formula	symmetry	case	experimental value	functional	remark	volume [Å³ per atom]
scandium aluminum nitride (Sc2AlN3)	P-3m1	+3% uniaxial strain along [1-100]	-	MACE-MPA-0 (machine-learned potential)	-	10.7
CaZrO3	P3m1	-1% biaxial strain in the (0001) plane	unstrained CaZrO3 (Pm-3m): volume 12.99 Å³/atom (diffraction)	DFT-PBE	-	12.7
hexagonal cadmium selenide	-	+3% uniaxial strain along [0001]	unstrained CdSe (P63mc): volume 28.05 Å³/atom (diffraction)	PBE+D3	-	28.9
antiperovskite Sc3InB	Pm-3m	at 3 GPa	Sc3InB (Pm-3m) at ambient pressure: volume 18.96 Å³/atom (diffraction)	LAK	-	20.5
niobium titanium molybdenum nitride (NbTiMoN3)	Amm2	+0.8% biaxial strain in the (001) plane	-	DFT-PBEsol	-	10.1
tin zinc oxide (Sn2ZnO3)	Cmm2	-	-	DFT (LDA)	-	16.3
W2Mo3	C2/m	+1% uniaxial strain along [001]	-	PET-OMAD-S (machine-learned potential)	-	15.5
magnesium cadmium zinc oxide (Mg2CdZnO4)	P4/mmm	-1% biaxial strain in the (110) plane	-	DFT-PBEsol	-	10.5
PbCdSTe	P4/mmm	at 2 GPa	-	rSCAN	-	27.0
VW4Ge3Si7	Cm	-	-	DFT-PBEsol	-	13.7
NbSSe	R3m	-	-	r2SCAN+D3(BJ)	doubtful	20.8
hafnium zirconium nitride (Hf3ZrN4)	C2/m	-3% uniaxial strain along [010]	-	DFT-PBEsol	-	11.3
magnesium aluminum zirconium oxide (MgAl2ZrO6)	P4/mmm	-	-	DFT-PBEsol	-	9.5
TaVO5	I4mm	-	TaVO5 (Pnma): volume 16.19 Å³/atom (diffraction)	DFT-PBEsol	-	16.9
GeBiIn3Te7	P3m1	-	-	DFT (LDA)	-	29.3
tin germanide (SnGe3)	P6_3mc	+1% biaxial strain in the (0001) plane	-	DFT-PBE	-	27.6
zirconium hafnium oxide (ZrHfO4)	I-4m2	+1.5% biaxial strain in the (001) plane	-	PET-MAD-S 1.6 (machine-learned potential)	-	14.4
SrSn3 intermetallic	Pm-3m	-	-	PBE+D3(BJ)	-	28.3
TiTaRuCo	Pmmm	-	-	DFT-PBEsol	-	14.2
BaCaTiNbO6	P4mm	at 10 GPa	-	PET-MAD-S 1.6 (machine-learned potential)	-	12.1
Hg2Sb2Te5	P-3m1	P-3m1 order with 29% unlike pairs	-	PET-MAD-S 1.6 (machine-learned potential)	-	31.4
strontium titanium manganese oxide (Sr2TiMnO6)	P4/mmm	+0.8% biaxial strain in the (001) plane	-	SevenNet-l3i5 (machine-learned potential)	not the ground state	12.1
orthorhombic calcium titanium oxide	-	+1% biaxial strain in the (001) plane	unstrained CaTiO3 (Pnma): volume 11.18 Å³/atom (diffraction)	rigid-ion Morse (force field)	-	11.4
gold cadmium silicide (AuCdSi)	Fmmm	-	-	DFT-PBEsol	-	18.4